compound, symmetry, case, theory, remark, result, observed
AuGaSe2, P42/m, -, DFT-PBEsol, -, hole mass (harmonic mean over directions) 0.620 m_e; shear modulus (Hill average) 5.55 GPa; Young's modulus (Hill average) 13.88 GPa; elastic constant C11 12.46 GPa; elastic constant C12 1.76 GPa, -
CsAgO, I4/mmm, -, DFT-PBEsol, -, volume 26 Å³ per atom, volume 26.96 Å³/atom (diffraction)
"uranium(V,VI) oxide", P-31m, -, DFT-HSE06, -, largest spin moment on one atom 0.908 μB, -
V3Ag2, Fmmm, -, DFT-r2SCAN, -, lattice constant a 4.288 Å; lattice constant b 4.282 Å; lattice constant c 16.24 Å; density 8.209 g/cm³; mean distance to the nearest neighbour 2.627 Å; mean distance from Ag to its 14 nearest neighbours 2.963 Å, -
TaW8, I4/mmm, "neutral point defect Ta_W (next to 8 W), 27-atom cell", DFT-PBEsol, doubtful, density of states within about 0.4 eV of the Fermi level 0.439 states/eV per atom, -
Si2N2O, Cmc21, "Nb substituting for Si, 1 in 16", MS1, "doubtful: differences from other cells or methods may come from unequal k-meshes, smearings or other settings", largest spin moment on one atom 0.739 μB, -
NiTa2F12, P-1, -, rVV10, -, lowest optical phonon at the zone centre (negative if imaginary) 65.03 cm⁻¹, -
PbSnSSe, Cm, "(010) surface, 18.8 Å film", DFT-r2SCAN, -, surface energy 0.2 J/m², -
SrAg2GaSi, -, "(100)-oriented film, about 9 Å thick (on the ordered crystal's own axes)", DFT-HSE06, -, computed band gap 0.0 eV, -
Pb6S3Se2Te, P-3m1, "neutral point defect Se_S (site 2 of 2), 36-atom cell, from the pure elements", r²SCAN+rVV10, -, formation energy 0.1 eV, -
Cu3AgHg2Sn2S4Se4, P1, -, DFT-PBEsol, -, formation energy -0.3 eV per atom, -
Ti2Ru3Ga, P4/mmm, "(101) surface, 11.5 Å film", r²SCAN+SOC, -, work function 3.7 eV, -